optB88-vdW gives zinc-blende SiGe [F-43m] a cell volume per atom of 22.1 Å3/atom.
PET-OMat-S (machine-learned potential) gives HfZrSi2O8 [I-4m2] ([100] axis strained uniaxially by -2.4%) a cell volume per atom of 10.9 Å3/atom.
LDA predicts that CaIn2 [P63/mmc] ((0001)-plane biaxial strain: -2.4%) has a cell volume per atom of 24.2 Å3/atom.
PET-MAD-S 1.6 (machine-learned potential) predicts that GeSb2Se4 [I-4m2] has a cell volume per atom of 26.3 Å3/atom.
r2SCAN gives WMo2GeSi5 [Cm] ([010] axis strained uniaxially by -2.4%) a cell volume per atom of 13.4 Å3/atom.
rigid-ion Morse (force field) gives GeSi2O6 [C222] ([001] axis strained uniaxially by -2.25%) a cell volume per atom of 14.8 Å3/atom.
PBEsol gives CuS [F-43m] a cell volume per atom of 16.9 Å3/atom. In the lab, CuS (P63/mmc) shows a volume of 17.04 Å³/atom (diffraction).
PBEsol gives AgCoAsCl [R3m] a cell volume per atom of 16.9 Å3/atom.
PBEsol gives GeSiO4 [Cmmm] (+2% biaxial strain in the (001) plane) a cell volume per atom of 8.9 Å3/atom.
PET-OMat-S (machine-learned potential) predicts that InGaAlSb3 [Cm] (Cm configuration, 57% heteroatomic pairs) has a cell volume per atom of 32.2 Å3/atom.
rev-vdW-DF2 predicts that AlSb2PTe5 [P3m1] has a cell volume per atom of 28.8 Å3/atom.
LDA predicts that MnNiP [P-62m] ((0001)-plane biaxial strain: -1.2%) has a cell volume per atom of 10.5 Å3/atom.
PBE+U predicts that Ba3Ti4V2O15 [C2] has a cell volume per atom of 13.2 Å3/atom.
MACE-MPA-0 (machine-learned potential) gives YAu2Cd [Fm-3m] a cell volume per atom of 21.5 Å3/atom.
PET-MAD-S 1.6 (machine-learned potential) predicts that HgS [P63mc] has a cell volume per atom of 26.1 Å3/atom. Experimentally, HgS (F-43m) has a volume of 25.05 Å³/atom (diffraction).
MACE-MPA-0 (machine-learned potential) gives In2Ga2P3Sb [Amm2] (-0.8% uniaxial strain along [100]) a cell volume per atom of 25.8 Å3/atom.